Task: estimate the rVV10+U result for ceria (CeO2) (Fm-3m).
Answer: shear modulus (Hill average) 74.57 GPa, Young's modulus (Hill average) 196.9 GPa, elastic constant C11 344.8 GPa, elastic constant C12 101.1 GPa and elastic constant C44 53.07 GPa
Measurements on it find a shear modulus of 82.7 GPa (cubic fluorite, ceramic, ultrasonic shear sound speed and XRD density), a Young's modulus of 249 GPa (fluorite, polycrystal, 298 K), a C11 of 403 GPa (fluorite, single crystal, 298 K), a C12 of 105 GPa (fluorite, single crystal, 298 K) and a C44 of 60 GPa (fluorite, single crystal, 298 K).

Q: What does rMS-RPBEl give for VRuGa (P63/mmc)?
A: The formation energy is -0.3 eV/atom.

Task: estimate the PBEsol result for tetragonal MgHgSn2Sb4 (I-4, tetragonal).
Answer: formation energy 0.0 eV/atom

Task: estimate the optB86b-vdW result for rhombohedral K2BaSnI6 (R3, rhombohedral).
Answer: theoretical smallest direct gap 2.953 eV

Task: estimate the SevenNet-l3i5 (machine-learned potential) result for rhombohedral Ga2Al3NAs4 (R3m, rhombohedral) (remark: without LO-TO splitting).
Answer: highest zone-center phonon 591 cm-1

Task: estimate the PBEsol result for orthorhombic Y3In3Si (Imm2, orthorhombic) (cell parameters taken from La3In3Si) (remark: doubtful: the average over energy may be far from the value at the Fermi level itself, and can even change the other way).
Answer: density of states within about 0.2 eV of the Fermi level 0.802 states/eV per atom

Task: estimate the HSE06 result for orthorhombic La2NiSb (Pnma, orthorhombic) (+1% strain applied along the [001] axis).
Answer: theoretical band gap 0.0 eV

Task: estimate the rVV10 result for monoclinic PdNb2Se6 (C2/m, monoclinic) ((100)-plane biaxial strain: -0.5%).
Answer: volume 23 Å³/atom

Task: estimate the HSE06 result for PbGeSi (P-3m1).
Answer: volume 27 Å³/atom

Q: What does PBEsol give for full-Heusler ZrCo2Ga?
A: The lattice constant a is 5.977 Å, the density is 8.673 g/cm³, the mean distance to the nearest neighbour is 2.588 Å, the shortest distance from Co to its first shell of neighbours is 2.588 Å and the longest distance from Co to its first shell of neighbours is 2.588 Å.

Q: What does PBEsol give for NbPt (R-3m) (remark: without LO-TO splitting)?
A: The highest zone-center phonon is 181 cm-1.

Q: What does r2SCAN give for tetragonal Lu2Ni8ZnAu (P-4m2, tetragonal)?
A: The density of states within about 0.4 eV of the Fermi level is 0.845 states/eV per atom.

Q: What does r2SCAN give for TiAgCuAl (F-43m)?
A: The formation energy is -0.2 eV/atom.

Q: What does PBEsol give for tetragonal Zr2MnPt9 (P4/mmm, tetragonal)?
A: The elastic constant C13 is 197.1 GPa, the elastic constant C33 is 346.6 GPa, the elastic constant C44 is 133.2 GPa, the largest spin moment on one atom is 3.950 μB, the Poisson's ratio (Hill average) is 0.314 and the longitudinal speed of sound in a polycrystal is 4.662 km/s.

Task: estimate the MACE-MPA-0 (machine-learned potential) result for cubic Ba3SiO (Pm-3m, cubic).
Answer: shear modulus (Hill average) 22.74 GPa, Young's modulus (Hill average) 58.30 GPa, elastic constant C11 86.51 GPa, elastic constant C12 23.47 GPa, elastic constant C44 18.24 GPa and Poisson's ratio (Hill average) 0.282

Q: What does r2SCAN give for trigonal Co6NiTa2Ti2 (P3m1, trigonal)?
A: The density of states within about 0.4 eV of the Fermi level is 0.864 states/eV per atom.

Task: estimate the SevenNet-l3i5 (machine-learned potential) result for trigonal Cu2GaInO4 (P-3m1, trigonal).
Answer: bulk modulus 140 GPa

Task: estimate the mBEEF result for AgSbTe2 (Amm2).
Answer: formation energy 0.0 eV/atom
Measurements on AgSbTe2 (Fm-3m) find a formation enthalpy of -44.5 kJ/mol (298 K, EMF).

Task: estimate the GFN1-xTB (tight binding) result for rhombohedral TiVN2 (R-3m, rhombohedral) ((0001)-plane biaxial strain: -0.75%).
Answer: volume 8 Å³/atom

Task: estimate the GW (G0W0@r2SCAN) result for orthorhombic GeN (Pnnm, orthorhombic) (remark: doubtful: the result may owe much to the strain of another method's geometry).
Answer: theoretical band gap 2.2 eV

Q: What does WC give for MoPd4 (I4/m) (+2% biaxial strain in the (001) plane)?
A: The density of states within about 0.2 eV of the Fermi level is 0.817 states/eV per atom.

Q: What does PBEsol give for cubic Ag3SbO4 (P-43n, cubic)?
A: The volume is 15 Å³/atom.

Q: What does TASK give for monoclinic Te2SeSO8 (Cm, monoclinic) (+0.5% strain applied along the [010] axis)?
A: The electron effective mass is 0.57 m_e.

Q: What does r2SCAN give for trigonal Hf6NO (P-3, trigonal) ((0001)-plane biaxial strain: +1%)?
A: The lattice constant a is 5.619 Å, the lattice constant c is 15.33 Å, the density is 13.09 g/cm³, the mean distance to the nearest neighbour is 2.239 Å, the shortest distance from N to its first shell of neighbours is 2.225 Å and the longest distance from N to its first shell of neighbours is 2.245 Å.